Simulation summary

Within hybrid DFT (HSE06), In2CdNa3O6 (space group C2/m) is found to have a computed electronic band gap of 0.54 eV.
Within hybrid DFT (HSE06), TlPHS3 (space group C2/m) is found to have a computed electronic band gap of 3.04 eV.
Within DFT (r2SCAN), InZnTi4C2 (space group P-6m2) is found to have a computed electronic band gap of 0.00 eV.
HfSr7N6 (space group Pbcn) was studied in hybrid DFT (HSE06), where its computed electronic band gap equals 2.04 eV.
Within hybrid DFT (HSE06), HfH2Se (space group R3m) is found to have a computed electronic band gap of 1.15 eV.
Within GW (G0W0 from r2SCAN), BaYF5 (space group C2/c) is found to have a computed electronic band gap of 11.58 eV.
Within hybrid DFT (HSE06), Bi3InBa3 (space group P63/m) is found to have a computed electronic band gap of 0.97 eV.
CdMgCaF6 (space group P42nm) was studied in DFT (r2SCAN), where its computed electronic band gap equals 5.72 eV.
Ba5Sb8S17 (space group C2/c) was studied in r2SCAN+rVV10, where its computed electronic band gap equals 1.90 eV.
TiP2O7 (space group C2/c) was studied in hybrid DFT (HSE06), where its computed electronic band gap equals 4.59 eV.
Within DFT (r2SCAN), GaRuSr2N (space group P4/mmm) is found to have a computed electronic band gap of 0.00 eV.
Zn3MnCr8Te16 (space group R3m) was studied in hybrid DFT (HSE06), where its computed electronic band gap equals 0.36 eV.
Cu4NiSe4 (space group I-42m) was studied in hybrid DFT (HSE06), where its computed electronic band gap equals 0.00 eV.
Sr3ScTi2O9 (space group P-3m1) was studied in DFT (r2SCAN), where its computed electronic band gap equals 0.00 eV.
Within hybrid DFT (HSE06), Cu10Zn2Sb4S13 (space group I-42m) is found to have a computed electronic band gap of 1.53 eV.
Within hybrid DFT (HSE06), AgPN2 (space group I-42d) is found to have a computed electronic band gap of 3.37 eV.
CaPb2UO6 (space group P21/c) was studied in hybrid DFT (HSE06), where its computed electronic band gap equals 3.29 eV.
Within hybrid DFT (HSE06), C8H6N4OS (space group P-1) is found to have a computed electronic band gap of 3.71 eV.
Within hybrid DFT (HSE06), Zn3Al2SeS5 (space group R3) is found to have a computed electronic band gap of 3.44 eV.
Within hybrid DFT (HSE06), TaScBa2Se6 (space group R-3m) is found to have a computed electronic band gap of 0.22 eV.
Experiment gives MoVO5 (P4/n) a band gap of 1.6 eV (photoacoustic spectroscopy). Within GW (G0W0 from r2SCAN), MoVO5 (space group P4/n) is found to have a computed electronic band gap of 2.32 eV.
Within DFT (r2SCAN), NaPuO5P (space group C2/c) is found to have a computed electronic band gap of 0.92 eV.
Within hybrid DFT (HSE06), CdCuTl2F6 (space group I4/mmm) is found to have a computed electronic band gap of 4.26 eV.
Within r2SCAN+rVV10, CdHoNaCl6 (space group P-31c) (remark: 4f levels left out) is found to have a computed electronic band gap of 4.94 eV.